MgCd2Te3 [Cc], V_{Te}[0] center
functional: r²SCAN
change in total cell magnetization due to one vacancy: 0.00 Bohr magnetons

zinc-blende ZnSe
functional: HSE
calculated direct gap Eg^dir: 2.42 eV
calculated electronic band gap Eg with SOC included: 2.28 eV
experiment: band gap 2.67 eV (300 K, direct), band gap 2.58 eV (298 K)

BaAl2O4 [P6322]
functional: r2SCAN0
calculated VBM–CBM gap: 6.65 eV
experiment: BaAl2O4 (P63): optical gap 6.5 eV (roughly, at 10 K, by ultraviolet excitation spectroscopy, on a powder)

2H-SiC [P63mc]
functional: r2SCAN+rVV10
E_form: -0.32 eV per atom
experiment: SiC (F-43m): formation enthalpy -73.1 kJ/mol (give or take 0.033, at 298 K)

Pt3Ag2 [R-3m], (0001) surface
functional: RPBE
RPBE adsorption energy of H: 0.27 eV
CO adsorption energy (RPBE): 0.00 eV
ΔE(*H) − ΔE(*CO) (GGA-RPBE): 0.27 eV

Pd2Pt5Zn [I4/mmm], (114) surface
functional: r²SCAN
remark: on (114), with the saddle 0.80 eV below the gas
r2SCAN activation energy for H2S dissociation from the gas phase: 0.00 eV

ordered GaSb0.75As0.25 [P-43m], (111) surface
functional: r2SCAN+rVV10
remark: may be polar
specific surface energy: 0.90 J m⁻²

La4ZnTe3 [Cmmm], (010) surface
functional: the study of adsorption in BEEF-vdW (on RPBE's structures)
BEEF-vdW ensemble uncertainty in the H adsorption energy: 0.11 eV
BEEF-vdW ensemble uncertainty in the S adsorption energy: 0.22 eV
σ_BEEF-vdW(ΔE_ads(H) − ΔE_ads(S)): 0.18 eV

Ga2IrO6 [Pnnm]
functional: r²SCAN
calculated VBM–CBM gap: 0.00 eV

SrZnSe2 [I-42d]
functional: r2SCAN+rVV10
mh* along the lightest direction: 0.25 mₑ
mh* along the heaviest direction: 0.98 mₑ
depth of the highest opposite-spin valence state below the valence band maximum: 0.00 eV
vertical energy spacing from the valence band edge to the next band below: 1.19 eV

Zr5Ti7O24 [Pc], Li_{i} center
functional: r2SCAN, against HSE06's band edges
donor ionization energy: 0.56 eV
distance of the deepest charge transition level from the closer band edge: 0.56 eV

NiPd2Te2 [Ibam]
functional: r²SCAN
surface energy γ of the lowest-energy face in its most stable termination: 0.19 J m⁻²
work function Φ for the most stable facet and termination: 4.61 eV

AlB2-type CaGa2
functional: r²SCAN
net magnetic moment μ: 0.00 μB/atom

La3Pd3Zn8 [Immm]
functional: GGA-PBEsol
calculated VBM–CBM gap: 0.00 eV

LuBi2O4Cl [P4/mmm], (001) surface
functional: r2SCAN+rVV10
electron affinity at the semilocal level: 5.04 eV
ionization potential (semilocal DFT): 6.81 eV

TiTe3 [P21/m], (10-3) surface
functional: r2SCAN+rVV10
remark: perhaps lowered by a distortion
specific surface energy: 0.26 J m⁻²

Pb16AuTi15O48 [I4mm]
functional: r²SCAN
mean atomic volume: 13.3 Å³/atom

Hf2ZrGe2 [P4/mbm], (110) surface
functional: r²SCAN
work function Φ: 4.27 eV

La3NI3 [I4132]
functional: r2SCAN+rVV10
mean atomic volume: 30.2 Å³/atom

In7V8WO28 [C2]
functional: r²SCAN
bulk modulus B0: 148 GPa

Al2WO6 [P42/mnm]
functional: r2SCAN+U
bulk modulus B0: 242 GPa

Sc5O2 [C2/m]
functional: r²SCAN
net magnetic moment μ: 0.00 μB/atom

Bi2FeAlO6 [Pc]
functional: HSE
calculated VBM–CBM gap: 3.17 eV

LaGa2Al2 [I4/mmm], (114) surface
functional: r²SCAN
specific surface energy: 0.89 J m⁻²